With r²SCAN, we obtain for AuAlTe2 (I-42d) an enthalpy of formation of -0.3 eV per atom. With HSE, we obtain for Pb₂FeRuO₆ (I4mm) an enthalpy of formation of -1.2 eV per atom. With r2SCAN+U, we obtain for ZnMo₂O₄ (Pnma) an enthalpy of formation of -1.8 eV per atom. Calculations on cubic perovskite BaZrO₃ with r²SCAN yield an enthalpy of formation of -3.6 eV per atom. Measurements on it find a formation enthalpy of -1780 kJ/mol (cubic perovskite, powder, 298.15 K, emf third-law analysis combined with binary oxide data). With r²SCAN, we obtain for Mg₂HgCdS₄ (I4̄2m) an enthalpy of formation of -1.1 eV per atom. Calculations on Ti₄SiN₃ (P3̄m1) with r²SCAN yield an enthalpy of formation of -1.6 eV per atom. Calculations on Ti₃Ru₂OsP₃ (Amm2) with r2SCAN+rVV10 yield an enthalpy of formation of -1.1 eV per atom. Calculations on 1T-TiSe₂ (P3̄m1) with r2SCAN+D4 yield an enthalpy of formation of -1.3 eV per atom. Calculations on ordered Sn₀.₇₅Ge₀.₂₅ (Pmn2₁) with GGA-PBEsol yield an enthalpy of formation of 0.1 eV per atom. Calculations on Cu2SiSe2S (Cmc21) with r²SCAN yield an enthalpy of formation of -0.4 eV per atom. With r²SCAN, we obtain for KNa₄Ca₄(AsO₄)₄F (P1) an enthalpy of formation of -2.3 eV per atom. With r2SCAN+rVV10, we obtain for CuAgAsP₃ (P2₁/c) an enthalpy of formation of 0.0 eV per atom. Calculations on Sn₃SeS₂ (Pnma) with r2SCAN+rVV10 yield an enthalpy of formation of -0.5 eV per atom. With r²SCAN, we obtain for YSc₂ON₂ (P3m1) an enthalpy of formation of -2.5 eV per atom. Calculations on Ag4CdP12 (Pbcn) with r²SCAN yield an enthalpy of formation of -0.1 eV per atom. With r²SCAN, we obtain for ZnGa₂GeN₄ (Pc) an enthalpy of formation of -0.5 eV per atom.